Simulation summary

Crystal, Symmetry, Case, Functional, Remark, Result, expt.
ZrSiO₄, No. 216, external pressure of 5 GPa, rigid-ion Morse (force field), -, lowest zone-centre optic mode frequency (negative when imaginary) -111.3 cm-1, -
Al₄P₂AsSb, No. 8, -, GFN1-xTB (tight binding), -, V/N 22 Å3/atom, -
ordered GaTe₀.₅Se₀.₅, No. 156, under biaxial strain of -0.8% in the (0001) plane, GW (G₀W₀@PBE), -, computed band-gap energy 1.1 eV, "GaTe0.5Se0.5 (alloy, monoclinic, C2/m): band gap = 1.8 eV (nanostructure, photoluminescence)"
Cs₅RbMn₂O₅, No. 8, -, DFT (r2SCAN), -, max. atomic spin moment ms 4.250 μB, -
IrCu, No. 123, -, DFT (PBE), -, ΔEf 0.3 eV per atom, -
B2 RuAl, No. 221, under biaxial strain of -1% in the (001) plane, revPBE, -, density of electronic states g(E) within roughly 0.2 eV on either side of the Fermi level 0.778 states/eV per atom; Fermi-surface average of vF 5.617 10⁵ m/s, -
CoAgCu₂, No. 123, external pressure of 2.5 GPa, DFT (PBE), -, density of electronic states g(E) within roughly 0.2 eV on either side of the Fermi level 0.797 states/eV per atom; spin polarization near EF -67.27 %; max. atomic spin moment ms 1.622 μB, -
Be₂YN₂Cl, No. 187, -, DFT (PBEsol), doubtful, orientationally averaged effective hole mass (harmonic average) 1.184 mₑ, -
Hf2Sn2S7Te, Cm, -, DFT (r2SCAN), -, ΔEf -1.0 eV per atom, -
TaW5N6, P3m1, -, DFT (r2SCAN), -, V/N 12 Å3/atom, -
Sc₅CoSb₃, No. 193, -, DFT (PBE), -, density 5.656 g/cm³; average nearest-neighbor distance 2.787 angstrom; unit cell dimension a 8.599 angstrom; cell parameter along the c axis 5.951 angstrom; avg. NN distance at the Co site (6 neighbors) 2.558 angstrom, -
RhCoAu2, C2/m, -, DFT (PBE), -, computed band-gap energy 0.0 eV, -
Ba2Sb2O5, P21/c, -1% biaxial strain in the (001) plane, DFT (PBE), doubtful, orientationally averaged effective hole mass (harmonic average) 1.280 mₑ, -
güggenite (MgCu₂O₃), -, under biaxial strain of +1.5% in the (001) plane, DFT (PBEsol), -, density of electronic states g(E) within roughly 0.4 eV on either side of the Fermi level 0.361 states/eV per atom; E(ε) − E(0) 3.301 meV atom⁻¹; mean biaxial stress (tension positive) 3.786 GPa, -
V2CSi, R-3m, +1.5% biaxial strain in the (0001) plane, DFT (PBEsol), -, V/N 12 Å3/atom, -
Al₄TeSe₂S, No. 156, -, PBE+D3(BJ), -, V/N 25 Å3/atom, -
GeZrSi₂O₈, No. 119, -, PBE0@PBE, -, computed band-gap energy 3.6 eV, -
TiO₂, No. 137, -, DFT (PBE), -, computed band-gap energy 2.5 eV, TiO2 (tetragonal): band gap = 3.05 eV
zuktamrurite (FeP₂), -, -, MACE-MPA-0 (machine-learned potential), -, lowest zone-centre optic mode frequency (negative when imaginary) 206.0 cm-1, -
BaLaBi, I4/mmm, -, MACE-MPA-0 (machine-learned potential), without LO-TO splitting, maximum zone-center phonon frequency (no LO-TO splitting) 84 cm-1, -
ordered Ge₀.₆₂₅Si₀.₃₇₅, No. 156, under biaxial strain of +1.2% in the (0001) plane, Tersoff (force field), -, E(ε) − E(0) 3.736 meV atom⁻¹; mean biaxial stress (tension positive) 2.267 GPa, -
LaTaO₄, No. 13, cell parameters taken from YTaO₄, DFT (PBE), doubtful, orientationally averaged effective hole mass (harmonic average) 2.161 mₑ, -
ZrGeO₄, No. 115, -, DFT (r2SCAN), -, computed minimum direct band gap 1.683 eV, -
In2GaAl3N6, Cm, -, PET-OMat-S (machine-learned potential), -, lowest zone-centre optic mode frequency (negative when imaginary) 95.68 cm-1, -